[revTPSS] IrPtSi2 (P21/m), +0.75% biaxial strain in the (001) plane: calculated band gap = 0.0 eV
[DFT (PBEsol)] PdNi2 (P-3m1): bulk elastic modulus = 212 GPa
[DFT-LDA] CsLiPb2Cl6 (P4/mmm), at 6 GPa: volume = 28 Å³/atom
[DFT (PBE)] sulvanite-type NbCu3S4: E_form = -0.6 eV/atom
[DFT (PBEsol)] SnInLi2 (Fm-3m), external pressure of 4 GPa: lattice parameter a = 6.542 Å, mass density = 5.869 g/cm3, mean nearest-neighbor separation = 2.833 Å, d_min(Li–first shell) = 2.833 Å, first-shell Li bond distance (max.) = 2.833 Å, volume strain εV = -8.078 %
[r2SCAN meta-GGA] Pb3Zr2TiO9 (Pm), +1.6% biaxial strain in the (010) plane: first-shell Zr bond distance (max.) = 2.336 Å, relative change in the (010) interplanar spacing = -1.182 %
[PET-OMAD-S (machine-learned potential)] IrMoWO9 (P4mm), external pressure of 3 GPa: volume = 13 Å³/atom
[MACE-MPA-0 (machine-learned potential)] LuGaO3 (Imm2): E_form = -2.8 eV/atom
[r2SCAN meta-GGA] RuSi2 (Fm-3m), at the lattice parameters of NiSi2: electronic density of states near the Fermi level (within about 0.2 eV) = 0.587 states/eV per atom, average Fermi velocity = 6.597 10⁵ m/s
[DFT-LDA] BiScSe2Te (R3m) (remark: without LO-TO splitting): maximum zone-center phonon frequency (no LO-TO splitting) = 247 1/cm
[PBE+D3(BJ)] B4N3P (Pmm2): me* = 0.32 m₀
[HSE06@PBE] PtSnS4 (P2/m), biaxially strained by -2.25% in the (001) plane, cell otherwise fixed: calculated direct band gap = 1.516 eV
[DFT-LDA] ZrSi2C3 (P3m1): E_form = 0.0 eV/atom
[DFT (PBE)] Cd2MgS3 (P6_3mc), (10-10) plane strained biaxially by -1%: volume = 25 Å³/atom
[DFT (PBE)] ScInAl2O6 (R3), -3% uniaxial strain along [0001]: volume = 10 Å³/atom
[PET-OMat-S (machine-learned potential)] ScVMnCo (P4mm): E_form = -0.2 eV/atom
[DFT (PBEsol)] Nb2TaC3 (C2/m), ordered, space group C2/m, 50% unlike pairs: electronic density of states near the Fermi level (within about 0.4 eV) = 0.434 states/eV per atom, relative energy taking the C2/m atomic ordering with 44% unlike-species pairs as zero = -0.404 meV/atom
[DFT (PBEsol)] Ni6FeMn (P4/mmm): E_form = -0.1 eV/atom
[DFT (PBEsol)] Co3Fe (Pmmm), +1% strain applied along the [010] axis: volume = 11 Å³/atom
[DFT (PBE)] AgBr (F-43m): me* = 0.21 m₀ [observed: AgBr (Fm-3m): electron mass = 0.215 m_e]
[DFT (PBEsol)] L12 FePd3: electronic density of states near the Fermi level (within about 0.2 eV) = 0.839 states/eV per atom, average Fermi velocity = 2.848 10⁵ m/s, degree of spin polarisation around EF = -48.07 %, max. atomic spin moment ms = 3.339 Bohr magnetons [observed: ordered moment = 3 μB (Cu3Au (L1_2) type, ordered, for Fe, extrapolated to 0 K, neutron diffraction and magnetization)]
[WC] TaS2, two-dimensional structure (remark: without LO-TO splitting): maximum zone-center phonon frequency (no LO-TO splitting) = 391 1/cm
[DFT (PBEsol)] Sn2BiKO6 (P4/mmm) (remark: doubtful): calculated direct band gap = 2.648 eV
[r2SCAN meta-GGA] InBNP (P3m1): electronic density of states near the Fermi level (within about 0.2 eV) = 0.184 states/eV per atom, average Fermi velocity = 9.997 10⁵ m/s